Simulation summary

DFT-PBEsol run on Si3Ge (P-4m2) finished: shear modulus (VRH average) = 59.05 GPa, VRH-averaged elastic modulus E = 144.6 GPa, alloy formation energy referenced to the Fd-3m phases of silicon and germanium = 9.242 meV/atom, Poisson's ratio from the Hill-averaged bulk and shear moduli = 0.225, longitudinal sound velocity v_l (polycrystalline) = 7.256 km/s, transverse elastic wave velocity in the polycrystal = 4.325 km/s
DFT-r2SCAN run on O4TiV (P1, #1), neutral vanadium vacancy, relative to the pure elements, supercell of 36 atoms (remark: doubtful: it includes the strain energy of another functional's geometry) finished: formation energy E_f = 6.07 eV
DFT-HSE06 run on Hg2SSe (P3m1, #156), Bi atom occupying a S lattice site (site 1 of 2), sublattice concentration 1/8 finished: calculated gap between the highest occupied and lowest unoccupied levels = 0.000 eV
DFT-PBE run on O2Sn(100) slab (I-4, #82), slab thickness = 10.0 Å finished: specific surface energy = 0.07 J m-2
PBE0@PBE run on C2SiZr (P3m1, #156) finished: calculated band gap = 1.98 eV
DFT-PBEsol run on Au2Ge2MgTi(11-20) slab (R3m, #160), slab thickness = 6.4 Å finished: specific surface energy = 1.26 J m-2
DFT-PBEsol run on CN2Ta6 (P312, #149), neutral N vacancy (site 1 of 2), supercell size: 27 atoms finished: density of electronic states g(E) within roughly 0.4 eV on either side of the Fermi level = 0.445 states/eV per atom
PET-OMat-S (machine-learned potential) run on Al6Co7Ti (P4/mmm, #123) finished: shear modulus (VRH average) = 85.64 GPa, VRH-averaged elastic modulus E = 220.5 GPa, C11 = 233.2 GPa, C12 = 137.7 GPa, C13 = 141.9 GPa, C33 = 245.8 GPa
rSCAN run on AlGa3P4 (P-43m) finished: V/N = 20.5 A^3/atom
DFT-PBEsol run on NbSn6V5Y (Cmm2, #35) finished: density of electronic states g(E) within roughly 0.4 eV on either side of the Fermi level = 0.649 states/eV per atom
DFT-PBEsol run on NbScSi2 (Pmn21, #31) (remark: doubtful) finished: shear modulus (VRH average) = 101.2 GPa, VRH-averaged elastic modulus E = 247.1 GPa, Poisson's ratio from the Hill-averaged bulk and shear moduli = 0.221, longitudinal sound velocity v_l (polycrystalline) = 7.519 km/s, transverse elastic wave velocity in the polycrystal = 4.501 km/s, Debye temperature (elastic) = 586.9 K
DFT-PBEsol run on O5Ta2 (C2/m, #12) finished: calculated largest energy gap near the Fermi level = 3.182 eV, calculated gap between the highest occupied and lowest unoccupied levels = 3.182 eV [measured: O5Ta2 (phase not stated): band gap 4.0 eV (n-type)]
r²SCAN+rVV10 run on MoSe3TeW (P3m1, #156), In atom occupying a W lattice site, sublattice concentration 1/4 (remark: doubtful) finished: cell spin magnetic moment = 0.124 μ_B, maximum spin magnetic moment on a single atom = 0.033 μ_B
PET-OMAD-S (machine-learned potential) run on dyscrasite (Ag3Sb) (Pmm2, #25) finished: V/N = 18.9 A^3/atom [measured: volume 18.93 Å³/atom (diffraction)]
HSE03 run on GeO4Sn(010) slab (P21/c, #14), slab thickness = 7.0 Å finished: calculated minimum direct band gap = 3.083 eV
PET-OMat-S (machine-learned potential) run on CoCu(11-20) slab (P-6m2, #187), slab thickness = 8.6 Å finished: specific surface energy = 1.96 J m-2
DFT-r2SCAN run on In2SeTe (P3m1, #156), 2D sheet, 3 monolayers (remark: doubtful) finished: IP = 5.55 eV
DFT-PBE run on Al3As5B2GaP (Cm, #8) finished: formation enthalpy = -0.16 eV per atom
rev-vdW-DF2 run on alpha-BiLi, Zn atom occupying a Li lattice site, Zn doping level: 6.25% (remark: doubtful: differences from other cells or methods may come from unequal k-meshes, smearings or other settings) finished: density of electronic states g(E) within roughly 0.4 eV on either side of the Fermi level = 0.347 states/eV per atom
HSE06@PBE run on InPS4 (I-4, #82), neutral In vacancy, supercell size: 30 atoms finished: calculated largest energy gap near the Fermi level = 1.226 eV, calculated gap between the highest occupied and lowest unoccupied levels = 0.864 eV, cell spin magnetic moment = 1 μ_B, maximum spin magnetic moment on a single atom = 0.203 μ_B [measured: undoped InPS4 (I-4): band gap 3.44 eV]
HSE06@PBE run on Na4S4Sn(001) slab (P-421c, #114), slab thickness = 13.9 Å finished: calculated band gap = 3.11 eV [measured: bulk Na4S4Sn (tetragonal, second modification): band gap 3.25 eV]
RPBE run on Ni3Sn (P63/mmc), (0001) surface, 6.3 Å film (remark: doubtful: it includes the strain energy of another functional's geometry) finished: specific surface energy = 1.09 J m-2
DFT (LDA) run on alpha-SeSn (Pnma, #62), 2D sheet, 2 monolayers (remark: doubtful) finished: cleavage energy E_cl = 0.45 J m-2
optB88-vdW run on Li3Sb (Fm-3m), (110) surface, 18.5 Å film (remark: doubtful: it includes the strain energy of another functional's geometry) finished: specific surface energy = 0.65 J m-2